Calculated properties

SnSSe [P-3m1] | rVV10 | volume: 25.3 Å³ per atom
MgCdSn₂As₄ [I-4] | HISS | volume: 27.5 Å³ per atom
PtPdCo₂Ni₂ [Imm2] | HSE | volume: 13.1 Å³ per atom
KIrSe2 [R3m] | r²SCAN | volume: 23.1 Å³ per atom
YTiSe [P4/nmm] | GGA-PBEsol | volume: 21.7 Å³ per atom
LaLuO₃ [Pmn2₁] | r²SCAN | volume: 13.9 Å³ per atom
BeZnTeS [Pm] | GGA-PBEsol | volume: 20.5 Å³ per atom
Cs₂SeF₂BrCl₃ [Fmm2] | r²SCAN+D3(BJ)-ATM | volume: 29.2 Å³ per atom
ordered In₀.₆₂₅Ga₀.₃₇₅N [Cm] | r²SCAN | volume: 13.9 Å³ per atom
CdHg4S3Te2 [R3m] | N12 | volume: 29.3 Å³ per atom
InGa₂B₂As₅ [R3m], under 1.5 GPa pressure | r²SCAN | volume: 19.8 Å³ per atom
Ba₂GeS₄ [P2₁/m] | HSE | volume: 28.2 Å³ per atom [experimental value: Ba2GeS4 (Pnma): volume = 26.92 Å³/atom (diffraction)]
Cs₄TlCl₅ [I4], uniaxial strain ε = +2.4% along [100] | r²SCAN | volume: 41.5 Å³ per atom
Ca₂CdTeO₆ [R3] | r²SCAN | volume: 13.2 Å³ per atom
MoP [I4₁md] | HSE | volume: 14.1 Å³ per atom [experimental value: MoP (P-6m2): volume = 14.35 Å³/atom (diffraction)]
Pb₃CdS₂Se₂ [R3m] | PET-OMat-S (machine-learned potential) | volume: 26.8 Å³ per atom
rhombohedral SnTe | mBEEF | volume: 31.5 Å³ per atom [experimental value: SnTe (Fm-3m): volume = 31.11 Å³/atom (diffraction)]
Ti₂Ag [I4/mmm] | HSE12s | volume: 17.1 Å³ per atom
V3Pd2 [I4/mmm] | HSE | volume: 13.8 Å³ per atom
Mo₂Pt₃Ni [P-6m2] | HSE | volume: 14.4 Å³ per atom
TiNi₂Si₂ [I4/mmm] | r²SCAN | volume: 12.7 Å³ per atom
CdSnGe2As4 [I-4] | PET-OMat-S (machine-learned potential) (remark: doubtful: it relaxed to a cell whose proportions differ from the given one's by over 8%) | volume: 28.3 Å³ per atom
HfZrPt₂Ga₄ [Amm2], under 8 GPa pressure | MACE-MPA-0 (machine-learned potential) | volume: 16.2 Å³ per atom
Cd₂Sn₂PSb₃ [C2] | HSE | volume: 32.2 Å³ per atom
rhombohedral Bi | MACE-MPA-0 (machine-learned potential) | volume: 37.0 Å³ per atom [experimental value: volume = 35.07 Å³/atom (78 K, diffraction)]
ordered Mo₀.₂₅W₀.₇₅ [Immm], +2% equibiaxial strain in (010) | PET-OMat-S (machine-learned potential) | volume: 16.4 Å³ per atom
Ca₃At₄I₂ [P-1] | r²SCAN+D3(BJ) | volume: 42.5 Å³ per atom
La2RhCuC [P4/mmm] | HSE | volume: 21.7 Å³ per atom
Ba₂Ca₂SiGeS₈ [Pm] | r²SCAN | volume: 25.3 Å³ per atom
CaCdSi [P63/mmc] | LDA | volume: 21.8 Å³ per atom
Ca₂Sn₄Se₅S [Cmmm] | PET-OMat-S (machine-learned potential) | volume: 27.2 Å³ per atom
InGaAsSb [Pmm2] | SG4 | volume: 28.2 Å³ per atom